{"formula": "rhombohedral Ga₂Al₅P₂As₅", "sg": "R3m", "case": "uniaxial strain ∥ [11̄00]: -4.5%, transverse dimensions constant", "xc": "PBE", "calculated smallest valence-to-conduction band gap at the same k-point [eV]": 1.179}
{"formula": "orthorhombic bromine trifluoride (BrF₃)", "sg": "Cmc2₁", "case": "uniaxial strain ∥ [001]: +3%, transverse dimensions constant", "xc": "HSE06@PBE", "calculated smallest valence-to-conduction band gap at the same k-point [eV]": 4.283}
{"formula": "ScY3O6", "sg": "P-3m1", "xc": "HSEsol", "calculated smallest valence-to-conduction band gap at the same k-point [eV]": 4.730}
{"formula": "orthorhombic W₃MoS₈", "sg": "Pmm2", "case": "(010) plane strained biaxially by -1%", "xc": "optB88-vdW", "calculated smallest valence-to-conduction band gap at the same k-point [eV]": 1.374, "experimental value": "Mo0.25W0.75S2 (alloy, P63/mmc): optical gap = 1.9 eV (1 layer, reflectance contrast at room temperature)"}
{"formula": "trigonal GaAlN₂", "sg": "P3m1", "case": "(0001) plane strained biaxially by +0.5%", "xc": "GW (G0W0 from PBEsol)", "calculated smallest valence-to-conduction band gap at the same k-point [eV]": 4.259}
{"formula": "wurtzite silicon carbide", "xc": "GW (G0W0 from PBE)", "calculated smallest valence-to-conduction band gap at the same k-point [eV]": 4.920, "experimental value": "SiC (3C, F-43m): smallest direct gap = 5.8 eV (X5v-X1c critical point transition, assigned with band calculation, reflectivity)"}
{"formula": "alpha-zinc phosphide", "sg": "P4₂/nmc", "case": "-3% [110] uniaxial strain", "xc": "TASK", "calculated smallest valence-to-conduction band gap at the same k-point [eV]": 0.882, "experimental value": "unstrained Zn3P2 (P42/nmc): band gap = 1.5 eV (300 K, direct)"}
{"formula": "monoclinic Ce₃ZrO₈", "sg": "C2/m", "xc": "PBE", "calculated smallest valence-to-conduction band gap at the same k-point [eV]": 2.142}